First-principles data

Calculations on sphalerite-type CdTe (at 4.5 GPa) with LAK yield an atomic volume of 34.0 A^3/atom. In the lab, CdTe (F-43m) at ambient pressure shows a volume of 34.01 Å³/atom (diffraction). Calculations on trigonal RuIrAgCu (No. 156) with LDA yield an atomic volume of 13.6 A^3/atom. Calculations on wurtzite InN (No. 186) (+1.2% biaxial strain in the (0001) plane) with PBEsol yield an atomic volume of 15.6 A^3/atom. Experimentally, unstrained InN (P63mc) has a volume of 15.39 Å³/atom (diffraction). With r²SCAN, we obtain for tetragonal TiMoAl2 (No. 139) an atomic volume of 15.4 A^3/atom. Calculations on AlSb (F-43m) (-1.5% uniaxial strain along [001]) with PBE yield an atomic volume of 30.2 A^3/atom. When unstrained AlSb (F-43m) is measured, the volume is 28.86 Å³/atom (diffraction). Calculations on AlB2-type LuB2 with PET-MAD-S 1.6 (machine-learned potential) yield an atomic volume of 11.0 A^3/atom. Measurements on it find a volume of 11.26 Å³/atom (diffraction). With r²SCAN, we obtain for Si2CSn (Fmm2) (+1% uniaxial strain along [001]) an atomic volume of 18.8 A^3/atom. With GFN1-xTB (tight binding), we obtain for SiC (P3m1) an atomic volume of 11.5 A^3/atom. As measured, SiC (R3m) has a volume of 10.33 Å³/atom (diffraction). With PBEsol, we obtain for corundum-type Ga2O3 (at 3 GPa) an atomic volume of 9.6 A^3/atom. Measurements on Ga2O3 (C2/m) at ambient pressure find a volume of 10.44 Å³/atom (273 K, diffraction). Calculations on trigonal GaCuS2 (No. 156) with BLYP yield an atomic volume of 19.0 A^3/atom. As measured, GaCuS2 (I-42d) has a volume of 18.75 Å³/atom (diffraction). Calculations on rock-salt SrO with LDA yield an atomic volume of 16.4 A^3/atom. When it is measured, the volume is 14.99 Å³/atom (diffraction). With PET-OMAD-S (machine-learned potential), we obtain for tetragonal Al (No. 141) an atomic volume of 18.8 A^3/atom. In experiments on Al (Fm-3m), the volume is 16.41 Å³/atom (diffraction). Calculations on HfZrTi2N4 (P4/mmm) with PBEsol yield an atomic volume of 10.6 A^3/atom. Calculations on cubic W3Cu (No. 221) with PBEsol yield an atomic volume of 14.6 A^3/atom. With GFN1-xTB (tight binding), we obtain for tetragonal Ge2SiC (No. 115) (-3% uniaxial strain along [001]) an atomic volume of 17.8 A^3/atom. Calculations on zinc-blende BP (F-43m) with r²SCAN yield an atomic volume of 11.6 A^3/atom. In experiments on it, the volume is 11.68 Å³/atom (diffraction).